Calculated properties

Crystal; Symmetry; Case; Method; Remark; Result; experiment
AlTaO4; No. 12; -2.25% uniaxial deformation along [010], cell otherwise fixed; HSE06@PBE; -; computed band gap 6.13 eV; -
Z-phase NbCrN; -; -1.5% biaxial strain in (001), no Poisson relaxation; PET-MAD-S 1.6 (machine-learned potential); -; lowest optical phonon at the zone centre (negative if imaginary) 142.6 cm⁻¹; -
InSe; No. 140; -; MACE-MPA-0 (machine-learned potential); -; volume 29.3 Å³ per atom; -
YNi4B; P6/mmm; +3% uniaxial strain along [11-20]; GGA-PBEsol; -; "lattice constant a 4.923 Å; lattice constant c 6.817 Å; density 7.622 g/cm³; mean distance to the nearest neighbour 2.218 Å; shortest distance from Y to its first shell of neighbours 2.799 Å; longest distance from Y to its first shell of neighbours 3.409 Å"; -
LiAg7; Fm-3m; -1.6% uniaxial strain along [110]; PET-OMAD-S (machine-learned potential); -; "energy relative to the unstrained cell 1.524 meV/atom; uniaxial stress, positive in tension -1.926 GPa"; -
Zn2PbBi; No. 6; -; LDA; -; "density of states within about 0.2 eV of the Fermi level 0.416 states/eV per atom; mean Fermi velocity 9.334 10⁵ m/s"; -
cristobalite-type BPO4; -; -; GLLB-SC; -; mean electron mass 0.61 electron masses; -
TiSi5C6; R3; -; GGA-PBE; -; energy of formation -0.19 eV per atom; -
CoNiB; No. 46; -; GGA-PBEsol; -; net moment 0.12 μB per atom; -
Hf2Zr3O10; R-3m; -; SevenNet-l3i5 (machine-learned potential); -; energy of formation -3.35 eV per atom; -
In2GaP2As; Imm2; -; PBE+D3(BJ); -; energy of formation -0.27 eV per atom; -
wurtzite Si0.5Ge0.5; No. 186; (10-10) biaxial strain, ε = +2.4%; PW91; -; "energy relative to the unstrained cell 13.36 meV/atom; mean in-plane stress, positive in tension 3.918 GPa"; -
In6NP5; C222; -; GGA-PBE; -; energy of formation -0.12 eV per atom; -
ordered Sn0.5Ge0.5O2; No. 14; (001) biaxial strain, ε = -1.6%; PET-MAD-S 1.6 (machine-learned potential); without LO-TO splitting; top optical phonon 774 cm⁻¹; -
KCdSb; No. 129; +3% biaxial strain in (001), no Poisson relaxation; GGA-PBEsol; -; lowest optical phonon at the zone centre (negative if imaginary) 40.57 cm⁻¹; -
CdSnGe2O4; No. 8; -; rev-vdW-DF2; -; "lattice constant a 4.895 Å; lattice constant b 4.581 Å; lattice constant c 10.59 Å; density 6.232 g/cm³; mean distance to the nearest neighbour 1.985 Å; β of the conventional cell 98.82 °"; -
2H-WSe2; -; -; GFN1-xTB (tight binding); -; "hole mass (harmonic mean over directions) 0.771 m_e; shear modulus (Hill average) 40.04 GPa; Young's modulus (Hill average) 96.66 GPa; elastic constant C11 183.2 GPa; elastic constant C12 24.11 GPa"; "WSe2 (1H monolayer, P63/mmc): hole mass 0.42 m_e (monolayer, doped, scanning SET compressibility); WSe2 (P63/mmc): Young's modulus 258.6 GPa (monolayer)"
ordered MgSn0.5Si0.5N2; No. 82; -; HSE06@PBE; -; computed smallest direct gap 3.689 eV; -
WMo3Te8; Pmm2; -; rev-vdW-DF2; -; "lattice constant a 3.535 Å; lattice constant b 14.07 Å; lattice constant c 6.124 Å; density 8.136 g/cm³; mean distance to the nearest neighbour 2.732 Å; shortest distance from Mo to its first shell of neighbours 2.731 Å"; -
ordered SrHf0.5Zr0.5O3; No. 127; -; GGA-PBEsol; -; energy relative to the I4/m order 0.117 meV/atom; -
Zr2GeSiS2; P-4m2; +1.6% biaxial strain in the (001) plane; PET-OMat-S (machine-learned potential); -; "energy relative to the unstrained cell 7.098 meV/atom; mean in-plane stress, positive in tension 4.013 GPa"; -
SnSi5Ge6; No. 5; (010) biaxial strain, ε = -2%; PET-MAD-S 1.6 (machine-learned potential); -; lowest optical phonon at the zone centre (negative if imaginary) 76.87 cm⁻¹; -
β-NaFeO2-type MgSiN2; -; +2% biaxial strain in (010), no Poisson relaxation; GGA-PBEsol; -; "lowest optical phonon at the zone centre (negative if imaginary) 208.6 cm⁻¹; mean electronic relative permittivity 4.484"; -
NaCrS2; No. 12; -; GGA-PBE; -; volume 17.9 Å³ per atom; NaCrS2 (R-3m): volume 17.77 Å³/atom (300 K, diffraction)